When AlFe₃ [Fm3̄m] is calculated with SCAN+rVV10, the calculated bandgap energy is 0.00 eV. In the lab, AlFe3 (Fm-3m) shows a band gap of 0 eV (metallic, no gap).
We ran HISS on Al₄NiCo₅Ti₂ [I4/mmm] (+1% uniaxial strain along [001]) and found that its calculated bandgap energy is 0.00 eV.
When ordered ZrNBr₀.₂₅Cl₀.₂₅I₀.₅ [Ama2] is calculated with r2SCAN+D3(BJ), the calculated bandgap energy is 1.81 eV.
We ran DD-RSH-CAM on YGa2AlN4 [I-4] and found that its calculated bandgap energy is 3.53 eV.
We ran evGW0@r2SCAN on La2MoO6 [I-42m] and found that its calculated bandgap energy is 5.99 eV. In experiments on it, the band gap is 3.65 eV (powder, absorption edge from reflection spectrum).
We ran SCAN on SnCsPBr₆ [P312] and found that its calculated bandgap energy is 2.43 eV.
When Hg₂PdMg₄ [R3̄m] (on the lattice of Mg4PdZn2) is calculated with hybrid DFT (HSE06), the calculated bandgap energy is 0.00 eV.
We ran DFT (r2SCAN) on GaAuZn₂Se₄ [I4̄2m] and found that its calculated bandgap energy is 0.74 eV.